Computed values

[r2SCAN] molybdenum phosphide (MoP) (#109) (remark: without LO-TO splitting): highest Γ-point phonon frequency = 440 cm⁻¹ [experiment: MoP (P-6m2): highest zone-centre phonon = 409 cm⁻¹ (single crystal, Raman at room temperature)]
[LDA (VWN)] Hf₂PtCu (#123): average Fermi velocity = 3.491 10⁵ m/s
[PBEsol] tungsten triselenide (WSe₃) (#2): ρ = 7.758 g/cc, average distance from each atom to its closest neighbor = 2.397 Å, unit cell dimension a = 6.190 Å, lattice parameter b = 6.268 Å, c-axis lattice parameter = 9.340 Å, average distance from the Se site to its first coordination shell = 2.456 Å
[PBE] Li₂CuTeS₃I (#8) (remark: without LO-TO splitting): highest Γ-point phonon frequency = 363 cm⁻¹
[PET-OMat-S (machine-learned potential)] CaLi₉Co₂ (#191): frequency of the lowest Γ-point optical mode (negative values denote imaginary frequencies) = 29.39 cm⁻¹
[r2SCAN] KAgO (I4/mmm) (remark: doubtful): harmonic average of the effective mass of holes over crystal directions = 3.245 m_0
[PBE+D3] vacancy-ordered double perovskite rubidium hexabromostannate (#225): formation energy per atom = -1.5 eV atom⁻¹
[PET-MAD-S 1.6 (machine-learned potential)] Hg5S4Se (R3m): frequency of the lowest Γ-point optical mode (negative values denote imaginary frequencies) = 16.40 cm⁻¹
[PBEsol] alpha-Sr₂CrO₄ (remark: not the ground state): volume per atom = 13 Å^3/atom [experiment: Sr2CrO4 (Pna21): volume = 14.80 Å³/atom (diffraction)]
[LDA] Os2P2NCl (Pc), -1.5% uniaxial strain along [010]: longest Cl bond length in the first coordination shell = 2.344 Å, mean transverse normal strain = 0.321 %
[PET-MAD-S 1.6+D3(BJ) (machine-learned potential)] Ba₃ZrHf₂O₉ (#123), uniaxial strain ∥ [001]: +3%: strain-induced change in total energy = 11.08 meV per atom, longitudinal stress in uniaxial tension (+) or compression (−) = 7.745 GPa
[PBE] titanium orthosilicate (TiSiO₄) (#164): ρ = 1.882 g/cc, average distance from each atom to its closest neighbor = 1.698 Å, unit cell dimension a = 5.464 Å, c-axis lattice parameter = 9.551 Å, average distance from the Ti site to its 4 nearest neighbors = 1.792 Å